Simulation summary

Formula  Symmetry  Case  Theory  Result  observed
Ag2 Cd1 S2 Si1 Te2  C2, monoclinic  -  G0W0 with spin-orbit coupling  computed bandgap 1.69 eV  -
CrSnO2  R-3m  -  DFT-r2SCAN  ΔH_f -1.77 eV/atom  -
CsSmCdSe3  Cmcm  -  r2SCAN+rVV10  compression modulus 26 GPa  -
VCoAs  Pnma  -  DFT-r2SCAN  magnetization M 0.00 μB per atom  -
Dy11 S16  P21212, orthorhombic  -  DFT-r2SCAN  V/N 21.3 Å³ per atom  -
Cd2GeP4  Pnma  -  DFT-r2SCAN  modulus of elasticity in shear 28 GPa; E-modulus 74 GPa  -
Bi1 Ga15 N16  Im-3m, cubic  -  r2SCANh  V/N 9.8 Å³ per atom  -
Se4 Si1 Sn1  I-4, tetragonal  -  DFT-HSE06  computed bandgap 2.58 eV  -
LiSn3  I4/mmm  -  r2SCAN+rVV10  magnetization M 0.00 μB per atom  -
Al8 Ho2 Ni1  P4/mmm, tetragonal  face: (0 0 1), rich: Al  DFT-r2SCAN  (001) surface energy γ for the lowest-energy termination at the aluminum-rich limit 1.16 J/m2; work function of the most stable (001) termination in the Al-rich limit 3.08 eV  -
Ga3 N1 O3  Imm2, orthorhombic  -  r2SCAN+rVV10  magnetization M 0.00 μB per atom  -
Ag1 S1 Tl1  Pnma, orthorhombic  -  r2SCAN+rVV10  magnetization M 0.00 μB per atom  -
kesterite copper zinc germanium sulfide  -  -  r2SCAN+rVV10  computed bandgap 1.04 eV  band gap 2.25 eV (single crystal, spectroscopic ellipsometry at room temperature)
Au1 Bi7 Ge8 Te20(112)  Cm, monoclinic  -  r2SCAN+rVV10  E_surf 0.37 J/m2  -
As2 Ge1 Se4  R-3m, rhombohedral  -  DD-RSH-CAM with spin-orbit coupling  computed minimum direct energy gap less the fundamental gap with the dielectric-dependent range-separated hybrid DD-RSH-CAM 0.09 eV  -
rocksalt cesium fluoride(100)  Fm-3m, cubic  -  DFT-r2SCAN  ionisation energy 5.68 eV  -
α-silver antimony sulfide  C2/c, monoclinic  face: (0 0 1)  a search for surface states (r2SCAN+rVV10)  computed combined extension of occupied and unoccupied surface states into the gap 0.19 eV; computed intrusion of filled surface bands into the bulk gap 0.07 eV; computed extension of empty surface states into the gap from the conduction band edge 0.13 eV  -
Dy1 Mg1 Rb1 Se3  Cmcm, orthorhombic  -  DFT-r2SCAN  V/N 30.1 Å³ per atom  -
La3Zn3Ge2SbO14  P321  -  DD-RSH-CAM with spin-orbit coupling  computed bandgap 6.42 eV  -
Ta1 W2  Fmmm, orthorhombic  -  DFT-r2SCAN  magnetization M 0.00 μB per atom  -
Sc2Te3  Fddd  -  DFT-r2SCAN  compression modulus 39 GPa  -
As2 Ni1 Zr2(11-28)  P63/mmc, hexagonal  nonmagnetic calculation  r2SCAN+rVV10  E_surf 1.69 J/m2  -
N2 O1 Zr6  Pnnm, orthorhombic  -  DFT-r2SCAN  modulus of elasticity in shear 93 GPa; E-modulus 234 GPa  -
Se4 Tl3 V1  I-43m, cubic  -  r2SCAN+rVV10  computed bandgap 1.76 eV  -
Ta2ReRu  Fm-3m  -  DFT-r2SCAN  V/N 15.9 Å³ per atom  -
N4 O3 Si3 Y2(101)  P-421m, tetragonal  -  DFT-r2SCAN  E_surf 1.72 J/m2  -
potassium bismuth sulfide(10-14)  R-3m, rhombohedral  -  r2SCAN+rVV10  ionisation energy 4.77 eV  -
o-MoRuP(012)  -  -  DFT-r2SCAN  work function Φ 4.34 eV  -
Ga3 O7 P1  R3m, rhombohedral  -  HSE06 with spin-orbit coupling where it matters, over all directions  average electron effective mass 0.37 m_0  -
Cs2Cu3NiF10  P-1  -  r2SCAN+U  V/N 15.3 Å³ per atom  -
CoTi2O5  Cmcm  (023) surface  r2SCAN+U  adsorption energy for H2O bound to a cationic metal or metalloid centre -0.78 eV; adsorption energy for NH3 bound to a cationic metal or metalloid centre -0.97 eV; ΔΔE_ads(H2O − NH3) at a metal/metalloid ion site 0.19 eV  -
Bi4 Ca1 O9  P2/c, monoclinic  -  DFT-r2SCAN  particle flatness (Wulff model) 1.01; fraction of the Wulff shape covered by the predominant {hkl} family 43 %; weighted surface energy of the Wulff shape 0.576 J/m2; formation energy at a particle size of 5 nm -1.339 eV/atom  -